Computed values

ordered Zr0.5Ti0.5O2 (I-4m2, No. 119), -1% biaxial strain in the (001) plane
functional: r2SCAN
calculated largest energy gap near the Fermi level: 2.805 eV
calculated highest occupied to lowest unoccupied eigenvalue gap: 2.805 eV
measured: unstrained Zr0.5Ti0.5O2 (alloy, Pbcn): band gap 3.65 eV (diffuse reflectance at room temperature)

ordered MgGa0.5Al1.5O4 (R-3m, No. 166), neutral aluminum monovacancy (V_{Al}), simulation box of 28 atoms
functional: HSE03
calculated largest energy gap near the Fermi level: 3.750 eV
calculated highest occupied to lowest unoccupied eigenvalue gap: 0.000 eV
total spin moment per cell: 3 μB
highest spin moment of any atom: 0.469 μB

Bi2Sb2Se3Te3 (Cm)
functional: PBE+D3
calculated largest energy gap near the Fermi level: 0.254 eV
calculated highest occupied to lowest unoccupied eigenvalue gap: 0.254 eV

K3AuGe4 (Pmmn, No. 59), neutral germanium monovacancy (V_{Ge}) (site 2 of 2), simulation box of 32 atoms
functional: r2SCAN
remark: doubtful
calculated largest energy gap near the Fermi level: 0.320 eV

Li2VAlO4 (Pmmn, No. 59), neutral vanadium antisite on the lithium site, simulation box of 32 atoms
functional: PBE0
remark: doubtful: the result may have an error that comes from the set-up or the analysis
calculated largest energy gap near the Fermi level: 1.786 eV

stishovite (SiO2)
functional: r2SCAN
calculated largest energy gap near the Fermi level: 6.515 eV
calculated highest occupied to lowest unoccupied eigenvalue gap: 6.515 eV
measured: optical gap 8.75 eV (single crystal, 290 K, optical absorption threshold)

ordered InGa0.5Al0.5O3 (P1, No. 1), neutral gallium antisite on the indium site (Ga_{In}) (4-fold site), simulation box of 30 atoms
functional: HSE06@PBE
calculated largest energy gap near the Fermi level: 3.158 eV
calculated highest occupied to lowest unoccupied eigenvalue gap: 3.158 eV

PbAl2SnO6 (R3, No. 146)
functional: PBEsol
remark: doubtful
calculated largest energy gap near the Fermi level: 1.165 eV